Mo₄AlRuN₂ [P6̄m2], uniaxially strained by -0.5% along [112̄0] by DFT-PBEsol => calculated band gap 0.00 eV
silver(I) carbonate [P2₁/m], uniaxially strained by +2% along [001] by GW (G0W0@HSE06) => calculated band gap 2.87 eV; vs experiment: unstrained Ag2CO3 (monoclinic, P21/m): band gap = 2.36 eV (powder, UV-vis diffuse reflectance)
Mn₃As₂O₈ [P1̄] by DFT-PBEsol (remark: not the ground state; doubtful: the gap is so narrow that the bands may be crossed or inverted) => calculated band gap 0.10 eV
Li₅HCl₄ [I4/mmm], uniaxially strained by +1% along [110] by DFT-HSE06 => calculated band gap 5.85 eV
TiSnPt10P2 [I4/mmm] by DFT-r2SCAN => calculated band gap 0.00 eV
Hf₂Zr₂CrN₅ [Immm], AFM stacking of FM (110) layers by DFT-HSE06 => calculated band gap 0.00 eV
HfTa₄C₄P [I4/mmm] by SCAN+rVV10 => calculated band gap 0.00 eV
Al₂Si₂S₅O [Cm] by DD-r2SCANH => calculated band gap 3.37 eV
MgGa2Te4 [I422] by DFT-HSE06 => calculated band gap 0.17 eV
Ni₃Ga [I4/mmm], uniaxially strained by +1.5% along [110], zero transverse strain by HISS => calculated band gap 0.00 eV; vs experiment: unstrained Ni3Ga (Cu3Au type, Pm-3m): band gap = 0 eV (a metal, no gap)
C₈H₆CrO₄ [P1̄] by GW (G0W0@r2SCAN) => calculated band gap 4.78 eV
Ir₃Si [I4/mcm], (110)-plane biaxial strain: -2% by DFT-PBEsol => calculated band gap 0.00 eV